- Ni3RuSi8 (#221): PET-OMat-S (machine-learned potential) shear modulus (Hill average) 41.98 GPa, Young's modulus (Hill average) 115.5 GPa, highest zone-centre vibration of the computed cell 418.4 cm⁻¹, energy of mixing from NiSi2 and RuSi2 in the Fm-3m structure -35.94 meV/atom
- PbSnO2 (Pmm2), sheet, 1 layer: rVV10 calculated smallest direct gap 2.280 eV
- O4TiW (#30): DFT-PBEsol lattice constant a 4.937 Å, lattice constant b 4.611 Å, lattice constant c 5.619 Å
- fcc Co (110), 11.0 Å slab: DFT-PBEsol density of states within about 0.2 eV of the Fermi level 1.185 states/eV per atom, spin polarisation near the Fermi level -71.53 %, largest spin moment on one atom 1.821 μB
- Si8TaW3 (#65): DFT-PBEsol lattice constant a 4.557 Å, lattice constant b 7.903 Å, lattice constant c 9.099 Å, density 9.700 g/cm³, mean distance to the nearest neighbour 2.618 Å, shortest distance between two atoms 2.607 Å
- PtSe2, two-dimensional crystal: DFT-PBEsol ionization energy 5.73 eV
- BiSb3Te6, Br(Te) (site 1 of 6) in a sheet, site fraction 1/12: DFT-PBEsol (remark: doubtful) work function 4.45 eV
- AlCu2GaO4 (#12), V(Cu)^{0}, 32-atom supercell at +2.4% (10-10) epitaxial strain: DFT-PBEsol (remark: doubtful) calculated widest gap near the Fermi level 1.330 eV; vs experiment: undoped CuAl0.5Ga0.5O2 (alloy, R-3m): band gap = 2.84 eV (optical absorption)
- In4N3P (#215): DFT-PBE volume 18.4 Å³/atom
- MoS2Se2V (#187), v(V)^{0}, relative to the pure elements, supercell of 24 atoms: DFT (LDA) (remark: doubtful: it includes the strain energy of another functional's geometry) defect formation energy 5.57 eV
- KMnP (P4/nmm), (100) surface, 7.6 Å film: DFT-PBE (remark: not the ground state) mean distance to the nearest neighbour 2.588 Å, distance between the film's outermost nuclei 5.931 Å, shortest distance between two atoms 2.211 Å
- fluorite-type PtSn2 (111) (#225), 3.7 Å slab: DFT-PBEsol density of states within about 0.2 eV of the Fermi level 0.714 states/eV per atom
- IIn, (010) slab, ~12 Å thick, outermost In replaced by Tl: HSE06@PBE calculated band gap 1.76 eV
- Al2Ru (#139), Ru(Al)^{0}, in the aluminum-rich limit, using a cell of 27 atoms: WC (remark: doubtful: it includes the strain energy of another functional's geometry) defect formation energy 3.81 eV
- PbSb2O6-type CaO6Sb2 (11-20) (#162), 5.3 Å slab: PBE+D4 (remark: doubtful: it includes the strain energy of another functional's geometry) surface energy 1.40 J/m2
- BiNaO6Ti2 (#146), In(Ti) (3-fold site), site fraction 1/8: DFT-PBEsol substitution energy 6.59 eV
- GeS4Sn (#88), two-dimensional crystal, 1 ML: rev-vdW-DF2 electron affinity 4.52 eV
- GaAlAsSb (R3m): HSE06@PBE calculated band gap 0.82 eV
- InGaSe2 (R3m), neutral In interstitial, under -1.6% of biaxial strain in the (0001) plane (on the ordered crystal's own axes), 28-atom cell, from the pure elements: PBE+D3(BJ) defect formation energy 2.14 eV
- Na3PS4, (001) slab, approximately 14 Å thick, indexed in the ordered unit cell, with O on the outermost S sites: DFT-PBE electron affinity 2.52 eV
- Al5Ta3 (#123), Si(Al) (next to 8 Al and 4 Ta), 10% Si substitution: DFT-PBEsol density of states within about 0.4 eV of the Fermi level 0.464 states/eV per atom
- fluorite-type H2Lu (111), 14.5 Å slab: r2SCAN+D3(BJ) density of states within about 0.2 eV of the Fermi level 0.147 states/eV per atom
- MoSi2, (001) slab, ~8 Å thick, outermost Si replaced by Al: DFT-PBEsol mean distance to the nearest neighbour 2.591 Å, height between the outermost atoms 6.567 Å, distance from a replaced site to the nearest atom of the rest of the film 2.615 Å
- CNTi2 (#166), O(N), 25% O substitution: vdW-DF2 density of states within about 0.4 eV of the Fermi level 0.358 states/eV per atom
- F3H6La2Y (#166): DFT-PBEsol (remark: doubtful) hole mass (harmonic mean over directions) 0.283 m_e
- 1T-HfS2 (#164), two-dimensional crystal, 5-layer-thick film: PBE+D3(BJ) ionization energy 6.24 eV
- VCrO2Cl2 (Pmm2), sheet, 1 layer: LDA+U net moment 0.83 μB/atom
- Sb2Se3 (Pnma), sheet, 1 layer: HSE06@PBE calculated band gap 1.33 eV; vs experiment: bulk Sb2Se3 (orthorhombic, Pnma): band gap = 1.2 eV (0 K, approximate)
- AsGa2Sb (#160), Sn(Sb) (site 2 of 2), site fraction 1/8: DFT-PBEsol density of states within about 0.4 eV of the Fermi level 0.093 states/eV per atom
- Ge3Pb (#115), V(Pb)^{0}, 32 atoms/cell: DFT-PBE mean outward shift of the defect site's first shell of neighbours -0.522 Å, largest shift of a host atom 0.668 Å
- β-Ge3N4 (P63/m): DFT-PBE volume 12.7 Å³/atom
- AlAs5GaIn3 (010) (#8), 8.4 Å slab: DFT-PBE (remark: doubtful: it includes the strain energy of another functional's geometry) surface energy 0.48 J/m2